Computed values

Within PBEsol, NaFeO3 [R-3c] (on the lattice of NaRuO3) is found to have a lowest optical phonon frequency at Γ (imaginary shown as negative) of -377.9 cm^-1.

In2GaAs3 [P3m1] (on the lattice of In2GaP3) was studied in PBEsol, where its lowest optical phonon frequency at Γ (imaginary shown as negative) equals 21.34 cm^-1.

Y2Rh3Al [R-3m] was studied in PBEsol, where its lowest optical phonon frequency at Γ (imaginary shown as negative) equals 74.59 cm^-1, its basal-plane resistivity due to electron-phonon scattering at room temperature equals 28.99 μΩ-cm, its c-axis electron-phonon resistivity at room temperature equals 11.68 μΩ-cm, its electron-phonon coupling constant λ equals 0.283 and its electronic mean free path ℓ at room temperature equals 8.384 nm.

Within r2SCAN, TiZr2N [Immm] (on the lattice of HfZr2N) is found to have a lowest optical phonon frequency at Γ (imaginary shown as negative) of 156.8 cm^-1.

Within HSE06, ZrRuSi2 [R-3m] is found to have a lowest optical phonon frequency at Γ (imaginary shown as negative) of 137.9 cm^-1.

Within rVV10, ordered InSbS1.5Se1.5 [R3m] (-2% biaxial strain in the (0001) plane) is found to have a lowest optical phonon frequency at Γ (imaginary shown as negative) of 19.65 cm^-1.

ordered Ta0.5Nb1.5CP [P3m1] was studied in PBEsol, where its lowest optical phonon frequency at Γ (imaginary shown as negative) equals 113.2 cm^-1.

InGa5As3Sb3 [P3m1] (+1.6% biaxial strain in the (0001) plane) was studied in r2SCAN, where its lowest optical phonon frequency at Γ (imaginary shown as negative) equals 32.16 cm^-1.

Within r2SCAN, tetragonal TlInTe2 [I4/mcm] (at 3 GPa) is found to have a lowest optical phonon frequency at Γ (imaginary shown as negative) of 29.96 cm^-1, a lattice thermal conductivity (κxx + κyy + κzz)/3 at room temperature of 0.939 W/m·K, a basal-plane (⊥ c) lattice thermal conductivity at room temperature of 0.649 W/m·K, a c-axis component of the lattice thermal conductivity tensor at room temperature of 1.519 W/m·K and an orientation-averaged phonon thermal conductivity at room temperature for isotopically pure material of 0.943 W/m·K. As measured, TlInTe2 (I4/mcm) at ambient pressure has a thermal conductivity of 0.5 W/(m K) (295 K). As measured, TlInTe2 (TlSe type, I4/mcm) at ambient pressure has a thermal conductivity of 0.5 W/(m K).

B2 CoFe [Pm-3m] (-1.2% biaxial strain in the (110) plane) was studied in MACE-MPA-0 (machine-learned potential), where its lowest optical phonon frequency at Γ (imaginary shown as negative) equals 219.9 cm^-1.

AuInSn [P63mc] was studied in PBEsol, where its lowest optical phonon frequency at Γ (imaginary shown as negative) equals 33.73 cm^-1, its basal-plane resistivity due to electron-phonon scattering at room temperature equals 17.50 μΩ-cm, its c-axis electron-phonon resistivity at room temperature equals 25.11 μΩ-cm, its electron-phonon coupling constant λ equals 0.814 and its electronic mean free path ℓ at room temperature equals 5.537 nm.

Within r2SCAN, K3LuBr6 [C2/m] is found to have a lowest optical phonon frequency at Γ (imaginary shown as negative) of 15.39 cm^-1, a one-third of the trace of the high-frequency dielectric tensor of 2.671 and a directionally averaged long-wavelength refractive index of 1.634.